| Formula | Symmetry | Case | expt. | Functional | Remark | Result |
|---|---|---|---|---|---|---|
| Zn2SnMgO4 | P-42m, no. 111 | uniaxial strain ε = +0.8% along [001] | - | mBJ | - | effective mass of electrons 0.61 mₑ |
| AlZr4Ge | P-6m2, no. 187 | - | - | PET-OMAD-S (machine-learned potential) | - | lowest optical-branch frequency at the BZ center (negative for an imaginary mode) 100.5 1/cm |
| BaTaTe3 | P63/mmc | - | - | GGA-PBEsol | - | average DOS within approximately ±0.2 eV of the Fermi level 0.432 states/eV per atom |
| Al6ZnSiN8 | Pm, no. 6 | -0.75% (010) biaxial strain | - | GGA-PBE | - | lowest optical-branch frequency at the BZ center (negative for an imaginary mode) 166.5 1/cm; orientationally averaged electronic relative permittivity εr,∞ 4.724 |
| Ge2BiSb3S8 | Cm, no. 8 | - | - | HSE06@PBE | doubtful: the step to a band edge, which was taken from another method's bands, may not hold here | theoretical band gap 0.20 eV |
| TaNbW2S8 | Cmmm | - | - | LDA | - | average DOS within approximately ±0.4 eV of the Fermi level 0.442 states/eV per atom |
| PtK2F4 | I4/mmm, no. 139 | - | - | WC | doubtful | average DOS within approximately ±0.2 eV of the Fermi level 0.160 states/eV per atom |
| rhombohedral FeF3 | R-3c | +3% biaxial strain in the (0001) plane | - | GGA-PBE | - | total magnetic moment per atom 0.00 μB per atom |
| TeCrO6 | Pm | - | - | r2SCAN+rVV10 | doubtful | reciprocal of the direction-averaged inverse hole effective mass 5.339 mₑ |
| NbTiSr2O6 | P4/mmm, no. 123 | - | - | r²SCAN | - | a-axis length 3.982 angstrom; c-axis length 7.954 angstrom; D_calc 5.425 g cm⁻³; mean nearest-neighbour distance 2.135 angstrom; shortest Ti–X distance (X in the first shell) 1.977 angstrom; maximum first-shell Ti–neighbour separation r_max 1.991 angstrom |
| MoSe2 | - | 2D slab, in-plane εxx = εyy = -1% | - | RPBE | - | strain energy 2.647 meV per atom; average in-plane stress (tensile positive) -1.319 N/m |
| ordered Hg0.2Zn0.8S | R3m, no. 160 | [0001]–[11-20] shear strain: +3.6% | - | GGA-PBE | - | effective mass of electrons 0.14 mₑ |
| β-BiI | - | uniaxial strain ε = +1% along [100] | - | PBE+D3(BJ) | - | reciprocal of the direction-averaged inverse hole effective mass 0.651 mₑ; strain energy 0.170 meV per atom; uniaxial stress (tension positive) 0.141 GPa |
| Sn2RbP3O12 | R-3, no. 148 | uniaxial strain ε = +0.8% along [0001] | - | PET-MAD-S 1.6 (machine-learned potential) | - | strain energy 0.373 meV per atom; uniaxial stress (tension positive) 1.100 GPa |
| HfCdBr6 | R3, no. 146 | - | - | PET-OMAD-S+D3(BJ) (machine-learned potential) | - | lowest optical-branch frequency at the BZ center (negative for an imaginary mode) 40.42 1/cm |
| PbSn2Si | P3m1, no. 156 | - | - | LDA | - | average DOS within approximately ±0.2 eV of the Fermi level 0.217 states/eV per atom; avg. Fermi velocity vF 4.326 10⁵ m/s |
| MoS2 | - | sheet, on the lattice of MoSe2 | - | HSE | - | VBM depth below vacuum 6.16 eV |
| HfW4CN4 | R3m, no. 160 | - | - | GGA-PBEsol | doubtful | c-axis length 37.29 angstrom |
| La5Pb3Br | P63/mcm | - | - | GGA-PBEsol | without LO-TO splitting | ω_max(Γ) 168 1/cm |
| In3Al2P5 | R3m | +2.4% biaxial strain in the (0001) plane, other dimensions held | - | LDA | - | reciprocal of the direction-averaged inverse hole effective mass 0.175 mₑ |
| Al2SiO5 | Pnnm | - | - | GGA-PBEsol | - | maximum first-shell O–neighbour separation r_max 1.837 angstrom |
| ZrAl2PbO6 | R32, no. 155 | - | - | SevenNet-0+D3(BJ) (machine-learned potential) | - | lowest optical-branch frequency at the BZ center (negative for an imaginary mode) -221.2 1/cm |
| Ga7PAs6 | R3m, no. 160 | - | - | SevenNet-0 (machine-learned potential) | - | ΔEf -0.36 eV atom⁻¹ |
| rhombohedral Sb | R-3m | - | - | LDA | doubtful | average DOS within approximately ±0.2 eV of the Fermi level 0.068 states/eV per atom |
| AlZnCo | F-43m, no. 216 | - | - | rSCAN | - | ΔEf 0.08 eV atom⁻¹ |
| SnAuY | F-43m, no. 216 | at the lattice parameters of ScAuSn | - | GGA-PBE | doubtful: the gap is so narrow that the bands may be crossed or inverted | theoretical band gap 0.10 eV |
| clinopyroxene MgGeO3 | C2/c, no. 15 | uniaxial strain ε = +3% along [001] | MgGeO3 (high clinopyroxene, C2/c): a = 9.59, b = 8.923, c = 5.155 Å (40 K, X-ray powder diffraction, on the paper's own axes); unstrained MgGeO3 (ilmenite, R-3): density = 4.97 g/cm³ | GGA-PBE | - | a-axis length 9.693 angstrom; unit cell dimension b 8.973 angstrom; c-axis length 5.384 angstrom; D_calc 4.197 g cm⁻³; mean nearest-neighbour distance 1.826 angstrom; shortest O–X distance (X in the first shell) 1.731 angstrom |
| W3MoO12 | Pmm2 | - | - | PET-OMAD-S (machine-learned potential) | without LO-TO splitting | ω_max(Γ) 1012 1/cm |
| ReMoS4 | - | 2D slab | - | GGA-PBEsol | - | ΔEf -0.65 eV atom⁻¹ |
| Ti4LaCa2NaO12 | P-42m, no. 111 | +0.8% (100) biaxial strain | - | GGA-PBE | - | c-axis length 7.912 angstrom; D_calc 4.424 g cm⁻³; mean nearest-neighbour distance 2.073 angstrom; shortest La–X distance (X in the first shell) 2.488 angstrom; maximum first-shell La–neighbour separation r_max 2.743 angstrom; lattice strain perpendicular to the (100) planes -0.586 % |
| SnCdSeTe | Cm | on the lattice of SnGeSeTe | - | RPBE | - | theoretical band gap 0.00 eV |
| pyrophanite (TiMnO3) | R-3, no. 148 | - | ordered moment = 4.6 μB (for Mn, neutron diffraction) | revTPSS | - | highest spin moment of any atom 4.379 Bohr magnetons |